Computed values

Al4 In1 Sb5 (space group I-4m2), (100) surface, 8.8 Å thick film by HSE06 hybrid DFT -> calculated lowest direct band-gap energy E$_{dir}$ 1.625 eV
Rb2PBr5, (100) film, about 12 Å thick (on the ordered crystal's own axes), with Cl for the outermost Br by HLE17 -> calculated lowest direct band-gap energy E$_{dir}$ 2.663 eV
Mg1 Nb2 S4 (space group Pnnm), (100) surface, 5.7 Å thick film by HSE06 hybrid DFT -> calculated lowest direct band-gap energy E$_{dir}$ 0.805 eV
Be1 Te2 Zn1, slab model of the (010) surface, approximately 8 Å in thickness, {11-20}-oriented in the parent hexagonal frame, sulfur in place of the outermost tellurium by HISS -> calculated lowest direct band-gap energy E$_{dir}$ 3.753 eV
O2 Sc1 (space group C2/m) by HSE06 hybrid DFT -> calculated lowest direct band-gap energy E$_{dir}$ 5.407 eV
La2 N4 W1 (space group Fddd), (001) surface, 13.1 Å thick film by HSE06 hybrid DFT -> calculated lowest direct band-gap energy E$_{dir}$ 2.162 eV
Cs2SnCl2I2 (space group I4/mmm), (100) surface, 11.1 Å film by r2SCAN meta-GGA -> calculated lowest direct band-gap energy E$_{dir}$ 2.458 eV [measured: bulk Cs2SnCl2I2 (I4/mmm): optical gap 2.62 eV]
Br6 Hg1 Rb1 Sc1 (space group P312), (11-20) surface, 7.1 Å thick film by r2SCAN+D3(BJ) -> calculated lowest direct band-gap energy E$_{dir}$ 3.000 eV
Ge2 Sc2 Te5 (space group Cm), (010) surface, 5.8 Å thick film by r2SCAN meta-GGA -> calculated lowest direct band-gap energy E$_{dir}$ 1.546 eV
ilmenite-type ZnSiO3 (space group R-3) by GLLB-SC -> calculated lowest direct band-gap energy E$_{dir}$ 6.662 eV
I2 Pd1 Se1 (space group P-1) by r2SCAN meta-GGA -> calculated lowest direct band-gap energy E$_{dir}$ 0.544 eV
Cd4 Hg1 Se2 Te3 (space group R3m), (010) surface, 9.0 Å thick film by HSE06 hybrid DFT -> calculated lowest direct band-gap energy E$_{dir}$ 1.920 eV
Ca1 O6 Sr5 (space group C2/m), (010) surface, 16.1 Å thick film by HSE06 hybrid DFT -> calculated lowest direct band-gap energy E$_{dir}$ 2.846 eV
Ba2 O8 Si3 (space group P2$_{1}$/c) by r2SCAN+D4 -> calculated lowest direct band-gap energy E$_{dir}$ 5.203 eV
Mg2 S1 Se2 Zn1 (space group Cmc2$_{1}$), (100) surface, 12.3 Å thick film by HISS+SOC -> calculated lowest direct band-gap energy E$_{dir}$ 4.009 eV
Mg2 S4 Se1 Zn3 (space group Imm2), (100) surface, 7.8 Å thick film by HISS -> calculated lowest direct band-gap energy E$_{dir}$ 3.971 eV
Pb4 S1 Se1 Te2 (space group C2/m), (010) surface, 11.0 Å thick film by HSE06 hybrid DFT -> calculated lowest direct band-gap energy E$_{dir}$ 0.820 eV
As1 Bi1 Se1 (space group Pnma), (110) surface, 7.0 Å thick film by DFT (PBEsol) -> calculated lowest direct band-gap energy E$_{dir}$ 0.364 eV
As1 Ga1 In2 P2 (space group Cm) by HSE03 -> calculated lowest direct band-gap energy E$_{dir}$ 1.036 eV
As1 Cd1 In1 S1 (space group R3m) by r2SCAN meta-GGA -> calculated lowest direct band-gap energy E$_{dir}$ 0.528 eV
Ca3 N3 Ta1 (space group Cmcm), (001) surface, 5.1 Å thick film by r2SCAN meta-GGA -> calculated lowest direct band-gap energy E$_{dir}$ 1.264 eV
Pb5CdS6 (space group C2/m), (010) surface, 12.3 Å film by DFT-LDA -> calculated lowest direct band-gap energy E$_{dir}$ 1.278 eV
Rb2AgCoCl6 (space group P-3m1), (10-10) surface, 11.8 Å film by HSE06 hybrid DFT -> calculated lowest direct band-gap energy E$_{dir}$ 2.775 eV
Bi1 S1 Te1 (space group C2/m), (010) surface, 4.3 Å thick film by DFT (PBEsol) -> calculated lowest direct band-gap energy E$_{dir}$ 0.485 eV
Hg1 I1 Sb1 Te1 (space group Cm) by HSE06 hybrid DFT -> calculated lowest direct band-gap energy E$_{dir}$ 1.708 eV, reciprocal of the direction-averaged inverse hole effective mass 0.412 m_0
As3 In5 P2 (space group C2), (100) surface, 9.5 Å thick film by HSE06 hybrid DFT -> calculated lowest direct band-gap energy E$_{dir}$ 1.459 eV [measured: As3 In5 P2 (alloy, F-43m): band gap 0.79 eV (film, 77 K, photoluminescence)]
Pb5 S2 Se3 (space group Immm) by HSE06 hybrid DFT -> calculated lowest direct band-gap energy E$_{dir}$ 0.801 eV
Ag1 Se2 Y1 (space group P-42$_{1}$m), (100) surface, 9.9 Å thick film by HSE06 hybrid DFT -> calculated lowest direct band-gap energy E$_{dir}$ 2.389 eV
Ba3 Bi4 In2 (space group C2/m), (010) surface, 4.9 Å thick film by HSE06 hybrid DFT -> calculated lowest direct band-gap energy E$_{dir}$ 0.414 eV
Hf2 S3 Te1 (space group C2/m), freestanding sheet, 4L by HISS+SOC -> calculated lowest direct band-gap energy E$_{dir}$ 0.830 eV
Ga6P5Sb (space group Cm) by mBEEF -> calculated lowest direct band-gap energy E$_{dir}$ 1.254 eV
Bi2Sb2S3Te3 (space group Pm), sheet, 2 layers by HSEsol+SOC -> calculated lowest direct band-gap energy E$_{dir}$ 0.366 eV